Simulation summary

compound, space group, case, method, remark, result, experiment
ordered Mg0.5Zn0.5O, "Cm, monoclinic", -, GGA-PBE, -, formation energy -2.05 eV/atom, -
Si5CGe4, "Imm2, orthorhombic", +1.5% biaxial strain in the (001) plane, MACE-MPA-0 (machine-learned potential), -, V/N 19.5 Å^3/atom, -
La2CoIn5Ga5, "I-4m2, tetragonal", +1% biaxial strain in the (100) plane, GGA-PBE, -, DOS within ~0.4 eV of EF 0.402 states/eV per atom; strain energy per atom 1.133 meV per atom; half-trace of the in-plane stress tensor (compression negative) 0.729 GPa, -
Bi2P2Se3, "R-3m, rhombohedral", -, GGA-PBEsol, -, formation energy 0.06 eV/atom, -
ScTiCo4, "F-43m, cubic", -, GGA-PBE, -, DOS within ~0.2 eV of EF 1.077 states/eV per atom, -
ordered Sn0.3Ge0.4Si0.3, "Cm, monoclinic", -, r²SCAN, -, V/N 25.1 Å^3/atom, -
CdSnP2, R3m, +1.5% uniaxial strain along [0001], GGA-PBE, -, calculated E_gap 0.00 eV, unstrained CdSnP2 (I-42d): band gap 1.17 eV
NiBi2, "C2/m, monoclinic", -0.8% biaxial strain in the (001) plane, GGA-PBE, -, longest Ni bond length in the first coordination shell 2.943 Å; lattice strain Δd/d0 of the (001) planes 0.673 %, -
K2ZrMoO6, "P4/mmm, tetragonal", -, PET-OMat-S (machine-learned potential), -, lowest optical-branch frequency at the BZ center (negative for an imaginary mode) -294.7 cm^-1, -
WS3, "P6/mmm, hexagonal", -, PET-MAD-S 1.6 (machine-learned potential), -, V/N 27.1 Å^3/atom, -
GeSnC, P3m1, -, GGA-PBEsol, -, DOS at EF 0.348 states/eV per atom, -
Mg3CuO4, P2/m, -, GGA-PBE, -, V/N 9.6 Å^3/atom, -
Co2NiSi6, "Immm, orthorhombic", +1% uniaxial strain along [001], GGA-PBEsol, -, V/N 12.6 Å^3/atom, -
NbWO5, "I4mm, tetragonal", -, GGA-PBE, -, formation energy -2.26 eV/atom, -
ordered MgS0.5Se0.5, "P-4m2, tetragonal", -, GGA-PBEsol, -, elastic modulus C33 63.87 GPa; elastic modulus C44 24.51 GPa; Hill-averaged Poisson ratio 0.359; longitudinal acoustic velocity (polycrystalline average) 5.239 km s⁻¹; transverse sound velocity vt of the polycrystalline aggregate 2.457 km s⁻¹; Debye temperature ΘD from the average sound velocity 284.4 K, -
antiperovskite Mn3GaC, Pm-3m, -, DFT-LDA, -, total magnetic moment per atom 0.83 Bohr magnetons per atom, "saturation moment per atom 0.6622 μB (powder, in a saturating field, 4.2 K, high-field magnetisation)"
VCrSi2, "P21, monoclinic", -, r²SCAN, -, DOS within ~0.2 eV of EF 0.668 states/eV per atom, -
ordered Hf0.8Zr0.2N, "Immm, orthorhombic", +1.5% biaxial strain in the (001) plane, PET-OMAD-S (machine-learned potential), -, V/N 11.7 Å^3/atom, -
marshite (CuI), -, -2.25% biaxial strain in the (111) plane, PBEsol+D3, -, conduction-band effective mass 0.17 m₀, unstrained CuI (F-43m): electron mass 0.33 m_e (weighted average over directions)
β-AgI, P63mc, -, GFN1-xTB (tight binding), -, V/N 36.0 Å^3/atom, volume 34.03 Å³/atom (diffraction)
Gd5Cu2In3, "Cmcm, orthorhombic", -, PBE+U, -, lattice parameter a 14.54 Å; cell parameter along the b axis 6.920 Å; c-axis lattice parameter 10.47 Å, -
delta-WN, P-6m2, at 4 GPa, GGA-PBEsol, without LO-TO splitting, highest optical phonon frequency at Γ 495 cm^-1, -
Ba2SrTi3O9, "Cmmm, orthorhombic", -1.2% uniaxial strain along [100], r²SCAN, -, longest Ti bond length in the first coordination shell 1.995 Å; mean ε_trans 0.279 %, -
Nd2TiAlO6, "P4/mmm, tetragonal", -, MACE-MPA-0 (machine-learned potential), not the ground state, V/N 11.5 Å^3/atom, -